First-principles data

## CaFeF6 [Cc]
r2SCAN+U results
density: 3.16 g/cm³
energy above competing phases: 19 meV/atom

## orthorhombic CsPbPS4 [Pnma]
DFT (PBEsol) results
volume: 27.6 Å³/atom
experiment: volume 28.09 Å³/atom (293 K, diffraction)

## Cu2CdHfTe4 [P-42m]
r2SCAN with spin-orbit coupling results
share of the conduction edge's spins on one axis in r2SCAN: 50 %
overall share of the conduction edge's spins on one axis in r2SCAN: 50 %
valley splitting of the valence edge in r2SCAN: 0.000 meV

## BaSrPdO3 [Imm2]
DFT (r2SCAN) results
magnetic moment: 0.00 μB/atom

## Mn2CrF6 [C2/m]
r2SCAN+U results
largest atomic moment: 4.22 μB
magnetisation: 0.61 T
lead of parallel spins over the best other order: -8 meV per magnetic atom

## trigonal bismuth oxyselenide [P-3m1]
r2SCAN+rVV10 results
density: 9.16 g/cm³
energy above competing phases: 83 meV/atom
cohesive energy: 3.73 eV/atom

## paraelectric lithium metatantalate
hybrid DFT (HSE06) results
volume: 10.6 Å³/atom
experiment: LiTaO3 (R3c): volume 10.56 Å³/atom (diffraction)

## monoclinic dilithium metasilicate [C2/m]
DFT (r2SCAN) results
formation energy: -2.66 eV/atom
experiment: Li2SiO3 (orthorhombic, Cmc21): formation enthalpy -1649.5 kJ/mol (298.15 K)